Ag$_2$I$_3$ (R-3c, rhombohedral), under an applied pressure of 3 GPa by GFN1-xTB (tight binding) => density of states within about 0.2 eV of the Fermi energy 0.872 states/eV per atom
FePd (Pm-3m, cubic) by PBE+SOC (remark: not the ground state) => density of states within about 0.2 eV of the Fermi energy 1.468 states/eV per atom, maximum local spin moment 3.090 μB [experiment: FePd (P4/mmm): ordered moment 3.01 μB (for Fe, extrapolated from room temperature to 0 K, by neutron diffraction)]
rock-salt AgF (Fm-3m, cubic), ε_[001] = -1.2%, uniaxial by TPSS (remark: doubtful) => density of states within about 0.2 eV of the Fermi energy 0.188 states/eV per atom
Cu$_2$Pt$_3$Co$_3$ (R3m, rhombohedral) by r2SCAN => density of states within about 0.2 eV of the Fermi energy 0.657 states/eV per atom, spin polarization around the Fermi energy -47.40 %, maximum local spin moment 2.161 μB
CoPt3GeSi3 (Pm), -2% biaxial strain in the (010) plane by vdW-DF-cx => density of states within about 0.2 eV of the Fermi energy 0.272 states/eV per atom, strain-induced change in total energy 8.171 meV/atom, average in-plane stress (tensile positive) -4.413 GPa
half-Heusler MnIrSb, (111) biaxial strain, ε = +0.75% by PBE => density of states within about 0.2 eV of the Fermi energy 0.583 states/eV per atom, Fermi-surface average of v$_F$ 4.220 10⁵ m/s, spin polarization around the Fermi energy 22.63 %, maximum local spin moment 3.951 μB, strain-induced change in total energy 1.236 meV/atom, average in-plane stress (tensile positive) 1.312 GPa
Ti$_2$MoZrSi$_4$ (Pmm2, orthorhombic) by r2SCAN => density of states within about 0.2 eV of the Fermi energy 0.515 states/eV per atom
Co$_2$LaGe$_2$ (I4/mmm, tetragonal) by LDA => density of states within about 0.2 eV of the Fermi energy 0.858 states/eV per atom
Pt$_2$Gd (Fd-3m, cubic) by PBEsol => density of states within about 0.2 eV of the Fermi energy 0.499 states/eV per atom, maximum local spin moment 6.762 μB
Bi$_2$SnMg (R3m, rhombohedral) by LDA+SOC (remark: doubtful) => density of states within about 0.2 eV of the Fermi energy 0.200 states/eV per atom
NiAs-type PtBi (P63/mmc) by r2SCAN => density of states within about 0.2 eV of the Fermi energy 0.439 states/eV per atom, Fermi-surface average of v$_F$ 9.501 10⁵ m/s
In$_2$AgAu$_2$ (P3m1, trigonal) by LDA (remark: doubtful) => density of states within about 0.2 eV of the Fermi energy 0.332 states/eV per atom